Calculated properties

Cu-Fe-Co-Au compound CuFeCoAu (Pmm2, no. 25), -0.8% (001) biaxial strain; GGA-PBE; a-axis lattice constant: 2.960 Å; b-axis length: 3.001 Å; c: 6.047 Å; ρ: 11.60 g/cm³; mean nearest-neighbour distance: 2.521 Å; shortest Au–neighbor distance in the first coordination shell: 2.690 Å
tantalum titanium silicide TaTi3Si4 (Pm, no. 6); vdW-DF-cx; average DOS within approximately ±0.2 eV of the Fermi level: 0.480 states/eV per atom
smithsonite (ZnCO3), uniaxially strained by -1.2% along [0001]; AM05; E_strain: 0.426 meV atom⁻¹; σ (uniaxial, tension positive): -1.320 GPa
ZrSe2 (I41/amd); GFN1-xTB (tight binding); energy per atom referenced to the P42/nmc structure: -74.15 meV atom⁻¹
Fe-Co-In-Al compound Fe2Co4InAl (R-3m, no. 166), +2.4% (0001) biaxial strain; r2SCAN+rVV10; maximum local spin moment: 2.973 μB
Sn2SiGe3 (P3m1); PET-MAD-S 1.6 (machine-learned potential); volume: 26.4 A^3/atom
potassium copper silver phosphide K4CuAgP2 (C2/m, no. 12), +0.5% (100) biaxial strain; GGA-PBE; direction-averaged hole mass mh (harmonic mean): 1.922 m₀
Ti-Mo-Co compound TiMo3Co8 (P-4m2, no. 115); MACE-MPA-0 (machine-learned potential); C44: 77.43 GPa; VRH Poisson's ratio: 0.315; longitudinal acoustic velocity (polycrystalline average): 5.555 km/s; polycrystalline transverse sound velocity: 2.889 km/s; elastic Debye temperature θD: 418.2 K
aluminum oxide Al2O3 (R3m, no. 160), uniaxially strained by -1.2% along [0001]; GLLB-SC; direction-averaged hole mass mh (harmonic mean): 0.857 m₀
AlB3N3P (Pmm2, no. 25), under an applied pressure of 1.5 GPa; LDA (remark: doubtful); direction-averaged hole mass mh (harmonic mean): 0.465 m₀
sodium manganese fluoride Na2MnF6 (Fm-3m, no. 225); MACE-MPA-0 (machine-learned potential); bulk modulus: 23 GPa
D022 VNi3 (I4/mmm, no. 139), uniaxially strained by +1% along [001]; MEAM (force field); E_strain: 0.986 meV atom⁻¹; σ (uniaxial, tension positive): 2.717 GPa
TiMoCN (P3m1, no. 156); AM05; volume: 10.0 A^3/atom
PbSiS3 (R3c, no. 161), uniaxially strained by -2% along [0001]; GW (G0W0 from PBEsol); calculated band gap: 2.27 eV
Ga2Al2PAs3 (Cm, no. 8), uniaxially strained by -1% along [100]; GFN1-xTB (tight binding); volume: 22.4 A^3/atom
manganese telluride Mn2Te3 (R-3, no. 148); PET-OMat-S (machine-learned potential); lowest optical-branch frequency at the BZ center (negative for an imaginary mode): 56.15 1/cm
face-centered cubic Ru; MACE-MPA-0 (machine-learned potential); volume: 14.0 A^3/atom; vs lab value: Ru (P63/mmc): volume 13.55 Å³/atom (diffraction)
niobium molybdenum carbide Nb3Mo3C4 (P4mm, no. 99), under an applied pressure of 2.5 GPa; GGA-PBEsol; average DOS within approximately ±0.2 eV of the Fermi level: 0.469 states/eV per atom
RuCo2NiSi8 (Pmmm); r²SCAN; average DOS within approximately ±0.4 eV of the Fermi level: 0.320 states/eV per atom
sodium cobalt iron oxide Na2CoFeO4 (P-3m1, no. 164); SevenNet-0 (machine-learned potential); lowest optical-branch frequency at the BZ center (negative for an imaginary mode): 53.75 1/cm
cadmium zinc molybdenum oxide CdZnMo2O8 (P2, no. 3), +1.6% (100) biaxial strain; PBE0@PBE; calculated smallest direct gap: 4.705 eV
lead tungsten oxide PbWO4 (I4_1/amd, no. 141); r²SCAN; elastic Debye temperature θD: 195.9 K
Ge2SbGaTe5 (P3m1, no. 156), +0.8% (0001) biaxial strain; MS2; average DOS within approximately ±0.2 eV of the Fermi level: 0.259 states/eV per atom
AlTaO4 (Pbcn), +2% uniaxial strain along [010]; PET-OMat-S (machine-learned potential); E_strain: 3.807 meV atom⁻¹; σ (uniaxial, tension positive): 5.902 GPa
In5P3As2 (R3m, no. 160); SevenNet-l3i5 (machine-learned potential) (remark: without LO-TO splitting); ω_max(Γ): 329 1/cm
t-HfO2; r²SCAN; volume: 11.1 A^3/atom; vs lab value: HfO2 (P21/c): volume 11.53 Å³/atom (diffraction)
Zintl phase NaTl; r²SCAN; calculated band gap: 0.00 eV
YLu2ScO6 (R3), -1% biaxial strain in the (11-20) plane; r²SCAN (remark: doubtful); direction-averaged hole mass mh (harmonic mean): 1.251 m₀
strontium titanium tin sulfide SrTi2SnS6 (P4/mmm, no. 123), under an applied pressure of 6 GPa; GGA-PBEsol; a-axis lattice constant: 4.600 Å; c: 9.204 Å; ρ: 4.216 g/cm³; mean nearest-neighbour distance: 2.488 Å; shortest Sn–neighbor distance in the first coordination shell: 3.220 Å; largest Sn–ligand distance in the first coordination shell: 3.252 Å
GeSiO4 (Cmmm, no. 65), uniaxially strained by -1.2% along [001]; MACE-MPA-0 (machine-learned potential); volume: 8.8 A^3/atom
Ge4S2SeTe (Pm), +2% biaxial strain in the (001) plane, other dimensions held; rev-vdW-DF2 (remark: doubtful); electron effective mass m*: 0.25 m₀
wurtzite AlSb (P6_3mc, no. 186), -2.25% (10-10) biaxial strain; WC; volume: 28.2 A^3/atom; vs lab value: unstrained AlSb (F-43m): volume 28.86 Å³/atom (diffraction)